First-principles data

Calculations on a chlorine substitutional on selenium (ClSe) in trigonal W2S3Se (P3m1, No. 156) (1 in 4) with revPBE yield a calculated largest energy gap near the Fermi level of 0.526 eV and a calculated electronic gap between occupied and empty levels of 0.000 eV. With r2SCAN, we obtain for a neutral Al vacancy (site 1 of 2) in GaAl2As3 (P3m1) (24-atom cell) a calculated largest energy gap near the Fermi level of 1.155 eV and a calculated electronic gap between occupied and empty levels of 0.000 eV. Calculations on a nickel substitutional on titanium (NiTi) in orthorhombic BaTiO3 (under +1% of biaxial strain in the (001) plane, 25% Ni) with HSE06 (remark: doubtful) yield a calculated largest energy gap near the Fermi level of 1.408 eV. Experimentally, undoped BaTiO3 (perovskite, P4mm) has a band gap of 3.3 eV (approximate). Calculations on the neutral indium vacancy (VIn) in rhombohedral InGaO3 (R3c, No. 161) (40-atom cell) with r2SCAN yield a calculated largest energy gap near the Fermi level of 1.953 eV and a calculated electronic gap between occupied and empty levels of 0.091 eV. In experiments on undoped InGaO3 (β-Ga2O3 type, C2/m), the band gap is 3.3 eV (approximate). With PBE+D3, we obtain for a neutral native oxygen interstitial (O_i) in orthorhombic SnSiO4 (Cmmm, No. 65) (24-atom cell) a calculated largest energy gap near the Fermi level of 1.832 eV and a calculated electronic gap between occupied and empty levels of 1.832 eV. With HSE06@PBE, we obtain for neutral antisite aluminum on the gallium sublattice (AlGa) (site 3 of 3) in trigonal In4Ga3AlN8 (P3m1, No. 156) (48-atom cell) a calculated largest energy gap near the Fermi level of 1.215 eV and a calculated electronic gap between occupied and empty levels of 1.215 eV. With HSE06@PBE, we obtain for Sn substituting for Ge in zinc-blende SiGe (F-43m) (1 in 16) a calculated largest energy gap near the Fermi level of 1.131 eV and a calculated electronic gap between occupied and empty levels of 1.131 eV. Experimentally, Si0.5Ge0.5 (alloy, amorphous) has an optical gap of 1.43 eV (film, hydrogenated a-Si,Ge:H, about 50 at.% Ge, magnetron sputtered, Tauc plot). With HSE06, we obtain for Sr substituting for Ba (site 1 of 2) in Ba3HfTi2O9 (Pmm2) (1 in 6) a calculated largest energy gap near the Fermi level of 3.691 eV and a calculated electronic gap between occupied and empty levels of 3.691 eV. With HSE06, we obtain for triclinic GaAlAs2 (P1, No. 1) a calculated largest energy gap near the Fermi level of 1.627 eV and a calculated electronic gap between occupied and empty levels of 1.627 eV. With r2SCAN0, we obtain for the neutral germanium vacancy (VGe) in rhombohedral SnGeSSe (R3m, No. 160) (28-atom cell) (remark: doubtful: the k-mesh, or the interpolation on it, may be too coarse) a calculated largest energy gap near the Fermi level of 0.585 eV and a calculated electronic gap between occupied and empty levels of 0.585 eV. Calculations on monoclinic Be2ZnCdO4 (Pm, No. 6) with PBE0@PBE yield a calculated largest energy gap near the Fermi level of 3.776 eV and a calculated electronic gap between occupied and empty levels of 3.776 eV. With HSE06@PBE, we obtain for Ga2SeS (P63mc) (under -1.5% of biaxial strain in the (0001) plane) a calculated largest energy gap near the Fermi level of 2.088 eV and a calculated electronic gap between occupied and empty levels of 2.088 eV. With PBE0@PBE, we obtain for a carbon substitutional on nitrogen (CN) (site 1 of 2) in beta-Si3N4 (P6_3/m, No. 176) (1 in 24) (remark: doubtful) a calculated largest energy gap near the Fermi level of 2.989 eV. Measurements on undoped Si3N4 (amorphous) find a band gap of 5.0 eV (stoichiometric). With PBEsol, we obtain for the neutral chlorine vacancy (VCl) in tetragonal Na3Cl2Br (I4/mmm, No. 139) (30-atom cell) a calculated largest energy gap near the Fermi level of 3.530 eV and a calculated electronic gap between occupied and empty levels of 0.166 eV. Calculations on a sulfur substitutional on nitrogen (SN) (next to 3 Si) in hexagonal Ge3Si3N8 (P-6, No. 174) (1 in 16) with PBE yield a calculated largest energy gap near the Fermi level of 2.277 eV and a calculated electronic gap between occupied and empty levels of 0.000 eV. With HSE06, we obtain for neutral antisite zirconium on the titanium sublattice (ZrTi) in orthorhombic Ba2ZrTiO6 (Pmm2, No. 25) (40-atom cell) a calculated largest energy gap near the Fermi level of 4.008 eV and a calculated electronic gap between occupied and empty levels of 4.008 eV. Measurements on undoped Ba2ZrTiO6 (alloy, Pm-3m) find a band gap of 3.3 eV (diffuse reflectance). With HSE06@PBE, we obtain for a neutral native oxygen interstitial (O_i) in rhombohedral Li2TaNbO6 (R3, No. 146) (40-atom cell) a calculated largest energy gap near the Fermi level of 4.939 eV and a calculated electronic gap between occupied and empty levels of 4.939 eV. Calculations on a neutral Ge interstitial in Si5CGe4 (Cm) (30-atom cell) with GFN1-xTB (tight binding) yield a calculated largest energy gap near the Fermi level of 0.313 eV and a calculated electronic gap between occupied and empty levels of 0.313 eV. Calculations on As substituting for P in LiPF6 (R-3) (under +3% of biaxial strain in the (0001) plane (on the ordered crystal's own axes), 1 in 4) with HSE06@PBE yield a calculated largest energy gap near the Fermi level of 7.602 eV and a calculated electronic gap between occupied and empty levels of 7.602 eV. Calculations on Li3N (P6/mmm) (under +1% of biaxial strain in the (0001) plane) with HSE06 yield a calculated largest energy gap near the Fermi level of 1.932 eV and a calculated electronic gap between occupied and empty levels of 1.932 eV. Experimentally, unstrained Li3N (P6/mmm) has a band gap of 2.2 eV (300 K). Calculations on a titanium substitutional on tantalum (TiTa) in orthorhombic Ta2O5 (Cmmm, No. 65) (1 in 8) with LDA+U yield a calculated largest energy gap near the Fermi level of 1.943 eV and a calculated electronic gap between occupied and empty levels of 0.000 eV. As measured, undoped Ta2O5 (Amm2) has a band gap of 4.0 eV (powder, diffuse reflectance). Calculations on monoclinic Mg2BeCd2Te5 (Cm, No. 8) with HSE06@PBE yield a calculated largest energy gap near the Fermi level of 2.160 eV and a calculated electronic gap between occupied and empty levels of 2.160 eV. Calculations on a selenium substitutional on sulfur (SeS) (site 3 of 6) in trigonal Cd2HgS3 (P3m1, No. 156) (1 in 18) with HSE06@PBE yield a calculated largest energy gap near the Fermi level of 1.144 eV and a calculated electronic gap between occupied and empty levels of 1.144 eV. Calculations on the neutral sulfur vacancy (VS) in trigonal MgPb2SSe2 (P-3m1, No. 164) (24-atom cell) with r2SCAN yield a calculated largest energy gap near the Fermi level of 0.850 eV and a calculated electronic gap between occupied and empty levels of 0.850 eV.